[HSE06] SrCa5Te6 (space group C2/m, no. 12): computed energy band gap = 2.35 eV
[LDA] Nb3Ge (space group Pm-3m, no. 221): computed energy band gap = 0.00 eV; vs observed: Nb3Ge (Pm-3n): band gap 0 eV (a metal, no gap)
[HSE06] ZrNbMoP3 (space group R3, no. 146), fixed TaNbMoP3 cell: computed energy band gap = 0.00 eV
[optB86b-vdW] In3PS3 (space group Cm, no. 8): computed energy band gap = 0.50 eV
[MN12-SX] YZn2Ge (space group P4/mmm, no. 123), +2.4% biaxial strain in (001), no Poisson relaxation: computed energy band gap = 0.00 eV
[HISS] Ga8N5P3 (space group P3m1, no. 156): computed energy band gap = 0.00 eV
[r2SCAN] ZrAuGa (space group C2/m): computed energy band gap = 0.00 eV
[HSE06] CrPb2 (space group P6_222, no. 180) (remark: not the ground state): computed energy band gap = 0.00 eV
[HSE06] ZrNi2P2 (space group I4/mmm, no. 139), +0.5% (100) biaxial strain: computed energy band gap = 0.00 eV
[DD-PBE0] InAlN2 (space group P3m1, no. 156), +1% biaxial strain in (11-20), no Poisson relaxation: computed energy band gap = 1.91 eV; vs observed: Al0.5In0.5N (alloy, wurtzite, P63mc): optical gap 2.56 eV (film, sputtered on sapphire, degenerate n-type 10^20-10^21 cm-3, Burstein-Moss shifted)
[BEEF-vdW] TiVC (space group Pmn21): computed energy band gap = 0.00 eV
[HSE06] Hf2CN4 (space group P-3m1, no. 164): computed energy band gap = 3.53 eV